Computed values

Task: estimate the Boltzmann equation in PET-MAD, on a structure that the potential relaxed and DFT didn't result for Li2BaBe4As4 (I4/mmm) (temperature: 300).
Answer: Tr(κL)/3 at 300 K (BTE, ML interatomic potential) 5.10 W/mK, maximum directional lattice thermal conductivity κ_lat at T = 300 K (BTE with MLIP force constants) 6.24 W/mK, smallest eigenvalue of κ_lat (ML potential, phonon BTE, T = 300 K) 2.82 W/mK, ratio of κL along the most conductive direction to that along the least conductive at 300 K (Boltzmann transport, ML interatomic potential) 2.21, mean phonon thermal conductivity κph at 300 K for isotopically pure material (Boltzmann transport, machine-learned force field) 5.12 W/mK and phonon ⟨Γ/ω⟩ at 300 K (MLIP, BTE) 2.69 %

Q: What does r²SCAN give for the GeN4TiZn2 (103) surface (I-4, #82) (remark: may be polar)?
A: The specific surface energy is 2.26 J/m^2.

Q: What does PBEsol give for TaMn (Pm-3m)?
A: The calculated density is 14.14 g/cm3, the decomposition energy ΔEd (compound minus competing phases) is -46 meV atom⁻¹ and the total density of states (TDOS) at EF is 0.25 per eV per atom.

Q: What does PBEsol give for C3GaInTi5 (R3m, #160)?
A: The bulk modulus is 158 GPa.

Q: What does isotropic Eliashberg theory in r2SCAN give for GaNTi2 MAX phase (spin-orbit: if heavy)?
A: The isotropic Eliashberg Tc (r2SCAN, SOC-corrected where applicable) is 0.0 K.

Q: What does r2SCAN's bands fitted to HSE06's (with spin-orbit coupling) give for Pb2S5 (C2) (temperature: 300, bands: hse06, carriers: holes, doping: 19)?
A: The electronic band gap used (HSE06 hybrid functional, spin-orbit effects included) is 1.58 eV.

Q: What does a thermal average over PBEsol's bands (fitted to HSE06's, with spin-orbit coupling) give for Ga2SiTe (I-42d, #122) (carriers: holes)?
A: The HSE06 hole conductivity mass m*_cond is 0.347 m_0.

Q: What does r²SCAN give for InNb5SbTa (Pmm2, #25)?
A: The r2SCAN resistivity of a square wire of width 8 nm at 300 K is 151.0 uOhm cm.

Q: What does r2SCAN+rVV10 give for the As2In3LiSe2 (001) surface (P-4m2, #115) (remark: may be polar)?
A: The specific surface energy is 0.91 J/m^2.

Task: estimate the r²SCAN result for Ga2SiO5 (P-1) (temperature: 300).
Answer: κph ∥ c (300 K, BTE, r2SCAN) 8.54 W/mK

Task: estimate the r2SCAN, quasi-harmonic to first order result for Ca6HfO8 (Fm-3m, #225).
Answer: mean linear thermal expansion coefficient at 300 K from r2SCAN 11.1 ppm/K, r2SCAN average linear TEC in the range 300–1000 K 12.4 ppm/K, r2SCAN-calculated mean Grüneisen constant at 300 K 1.50 and thermal pressure coefficient αK_T at 300 K calculated with r²SCAN 3.51 MPa/K

Experimentally, BN (phase not stated) has a formation enthalpy of -60.7 kcal/mol, or -1.32 eV/atom (powder, 298 K, combustion calorimetry).
Task: estimate the r²SCAN result for BN (Pm, #6).
Answer: formation enthalpy -1.33 eV/atom

Q: What does r²SCAN give for CCaLu3O3 (Pm-3m, #221)?
A: The polarization contrast in reflectance at 555 nm is 0 points.

Q: What does r²SCAN give for Bi2O12Sr2Ti3Zn (R3, #146)?
A: The calculated density is 6.63 g/cm3, the decomposition energy ΔEd (compound minus competing phases) is 33 meV atom⁻¹ and the cohesive energy Ec is 5.58 eV/atom.

Task: estimate the Boltzmann equation in r2SCAN result for stannite-type CdCu2SiTe4 (temperature: 300).
Answer: κl,avg (300 K, phonon BTE, r2SCAN) 4.85 W/mK, lowest directional κL at 300 K (r2SCAN, phonon BTE) 4.21 W/mK, ratio of κL in the most conductive direction to that in the least conductive at 300 K (Boltzmann transport, r²SCAN) 1.23, mean relative phonon linewidth at 300 K (BTE, r2SCAN) 1.54 % and fraction of the phonon thermal conductivity carried by interband tunneling at 300 K (r2SCAN BTE) 1.94 %

Q: What does r²SCAN give for LiHf2ZrN4 (P4/mmm)?
A: The ħω_p (minimum over directions) is 5.19 eV, the maximum plasma frequency over all directions is 5.24 eV, the Drude plasma frequency for E ∥ a is 5.24 eV, the b-axis plasma frequency is 5.24 eV, the c-axis plasma frequency is 5.19 eV and the rms electron velocity at the Fermi level is 9.97 10⁵ m/s.

Task: estimate the r2SCAN+D4 result for YbB (Cmcm).
Answer: bulk modulus 59 GPa

Task: estimate the r²SCAN result for the BeO3Si (001) surface (Aem2, #39).
Answer: specific surface energy 1.48 J/m^2

Q: What does r2SCAN+rVV10 give for AsCuTe (C2/c, #15)?
A: The mean atomic volume is 22.6 A^3/atom.

Q: What does HSE06 give for Mg4N12P6Te (R3m, #160)?
A: The calculated bandgap energy is 5.46 eV.

Q: What does r²SCAN give for Bi4O13Si3Sr (P63, #173) (temperature: 300)?
A: The largest eigenvalue of κ_lat (r2SCAN, phonon BTE, T = 300 K) is 1.00 W/mK, the mean κ_lat at 300 K with no phonon–isotope scattering (r2SCAN phonon BTE) is 0.94 W/mK, the proportion of heat-carrying phonon scattering due to four-phonon interactions in an r2SCAN BTE calculation at 300 K is 19.9 %, the cutoff MFP giving half of the total lattice thermal conductivity at 300 K by the BTE with the r2SCAN meta-GGA is 6.4 nm, the a-axis lattice thermal conductivity at 300 K (r2SCAN, phonon BTE) is 1.00 W/mK and the κL along b at 300 K (r2SCAN, phonon BTE) is 1.00 W/mK.

Task: estimate the HSE06 result for Ag2B4O7 (Fdd2, #43).
Answer: net spin moment 0.00 μB/atom

Task: estimate the r²SCAN result for GeNi2Sr (R-3m, #166).
Answer: net spin moment 0.00 μB/atom

Q: What does phonons alone in r2SCAN, at 300 K give for InLa4S3 (Pm-3m, #221)?
A: The r2SCAN electron mean free path at 300 K is 18.1 nm.

Q: What does r²SCAN give for PtScZn (Cmcm, #63)?
A: The r2SCAN resistivity of a square wire of width 8 nm at 300 K is 18.1 uOhm cm.

When O6Se2Zr (phase not stated) is measured, the density is 4.3 g/cm³.
Q: What does r2SCAN+rVV10 give for O6Se2Zr (P21/c, #14)?
A: The calculated density is 4.13 g/cm3, the decomposition energy ΔEd (compound minus competing phases) is -51 meV atom⁻¹ and the cohesive energy Ec is 4.98 eV/atom.

Q: What does HSE06+D3 give for ClHMgMo2OTe4 (P3m1, #156)?
A: The formation enthalpy is -0.95 eV/atom.

Q: What does r²SCAN give for AlGeMg (P4/nmm, #129)?
A: The mean atomic volume is 18.3 A^3/atom.

Q: What does r²SCAN give for YZr3Mn4Fe16 (P-43m)?
A: The G is 52 GPa and the modulus of elasticity is 137 GPa.

Task: estimate the r2SCANh result for AgAuK2S2 (C2/m, #12).
Answer: net spin moment 0.00 μB/atom

Task: estimate the r²SCAN result for the CaHf2LuN4 (10-1) surface (P2/m, #10).
Answer: specific surface energy 1.34 J/m^2

In the lab, CsO6Te2 (R-3m) shows a band gap of 1.36 eV (powder, diffuse reflectance).
Q: What does QSGW with the vertex give for CsO6Te2 (R-3m, #166)?
A: The fundamental gap from vertex-corrected quasiparticle self-consistent GW is 2.17 eV and the minimum direct band gap from QSGW with vertex corrections is 2.20 eV.